Formula  Space group  System  Functional  Remark  Result  experiment
Zr₃Cd₂O₈  #12  +1% biaxial strain in the (010) plane  HSE06  -  a-axis lattice constant 10.80 Å; unit cell dimension b 6.401 Å; c lattice constant 5.584 Å; ρ_calc 5.543 g/cm^3; mean NN distance 2.103 Å; shortest O–neighbor distance in the first coordination shell 2.050 Å  -
Nb5Ir7  Pmm2  +1.2% uniaxial strain along [010]  r²SCAN  -  first-shell Ir bond distance (max.) 2.956 Å; average transverse strain -0.334 %  -
C₁₀H₈Cl₂AgI₂N₂  #2  -3.6% biaxial strain in the (001) plane, other dimensions held  rVV10  -  calculated electronic band gap 0.0 eV  -
CuTiSc  #65  -  PET-OMat-S (machine-learned potential)  -  Voigt–Reuss–Hill shear modulus 40.80 GPa; E_Hill 106.0 GPa; Poisson's ratio ν_H in the Hill approximation 0.299; aggregate compressional wave velocity V_P 5.336 km/s; aggregate shear-wave velocity V_S 2.859 km/s; elastic Debye temperature θ_D 367.3 K  -
MgAl2N  P63/mmc  -  SevenNet-0 (machine-learned potential)  doubtful: it relaxed to a cell whose proportions differ from the given one's by over 8%  mean atomic volume 15 Å3/atom  -
C₁₂H₁₄Cl₂N₂O₈  #2  -  r2SCAN+rVV10  -  mean atomic volume 10 Å3/atom  volume 10.17 Å³/atom (120 K, diffraction)
ordered Cs₀.₆Na₀.₄Cl₀.₆I₀.₂Br₀.₂  #119  on the lattice of Cs3Ag2Cl3IBr  PBEsol  -  calculated min. direct gap 3.502 eV  -
SnPb₂SSe₂  #44  -  r2SCAN-L  doubtful: the gap is so narrow that the bands may be inverted  electron effective mass 0.12 mₑ  -
MoW₂Si₂  #127  -  PBEsol  doubtful  density of electronic states g(E) within roughly 0.2 eV on either side of the Fermi level 0.506 states/eV per atom  -
C₄F₆  #166  at 4.5 GPa  r2SCAN+D4  -  mean atomic volume 11 Å3/atom  -
RhNb₂Ta₃  #123  -0.75% biaxial strain in the (001) plane  PBEsol  -  mean atomic volume 17 Å3/atom  -
Mo₂W₅Nb  #139  -  r²SCAN  -  a-axis lattice constant 6.355 Å; c lattice constant 6.357 Å; ρ_calc 15.57 g/cm^3; mean NN distance 2.752 Å  -
AgCoBa₂N  #123  -  MACE-MPA-0 (machine-learned potential)  -  elastic stiffness constant C44 10.57 GPa; Poisson's ratio ν_H in the Hill approximation 0.321; aggregate compressional wave velocity V_P 3.279 km/s; aggregate shear-wave velocity V_S 1.685 km/s; elastic Debye temperature θ_D 192.4 K  -
TiSSe  -  two-dimensional (2D) nanosheet, +1% uniaxial strain in its plane, at right angles to a shortest lattice vector  PBEsol  -  E(ε) − E(0) 0.492 meV atom⁻¹; uniaxial stress (tension positive) 0.713 N/m  -
CdI2-type HfS₂  -  -  HSE12  -  electron effective mass 0.59 mₑ  -
ordered Sn₀.₁₂₅Ge₀.₁₂₅Si₀.₇₅  #82  -  PBEsol  -  mean atomic volume 22 Å3/atom  -
PuCs₂O₂Br₄  #12  -  PBEsol+SOC  -  maximum site-projected spin moment 1.947 μB; magnitude of the largest atomic orbital magnetic moment 1.771 μB  -
ordered In₀.₇₅Ga₀.₂₅Te₀.₇₅Se₀.₂₅  #8  +0.75% uniaxial strain along [010]  r²SCAN  -  density of electronic states g(E) within roughly 0.2 eV on either side of the Fermi level 0.395 states/eV per atom; E(ε) − E(0) 0.186 meV atom⁻¹; σ (uniaxial, tension positive) 0.340 GPa  -
C₂H₆Zn  #14  -  rVV10  -  mean atomic volume 10 Å3/atom  volume 10.61 Å³/atom (150 K, diffraction)
CdZnMg₄O₆  #5  +2% uniaxial strain along [010]  LDA+U  -  calculated min. direct gap 2.594 eV  -
ordered Hf₀.₂Zr₀.₈N  #139  +0.75% biaxial strain in the (110) plane  r²SCAN  -  lattice strain Δd/d_0 of the (110) planes -0.308 %  -
Au₂Ni₈Fe  #12  -  PBEsol  -  mean atomic volume 12 Å3/atom  -
CrZr2NbN4  C2/m  -  BLYP  -  density of electronic states g(E) within roughly 0.2 eV on either side of the Fermi level 0.440 states/eV per atom; spin polarization around the Fermi energy 16.04 %; maximum site-projected spin moment 2.269 μB  -
C10H6B2F4N4  C2/m  at 6 GPa  LDA  doubtful  hole effective mass (harmonic mean over directions) 3.945 mₑ  -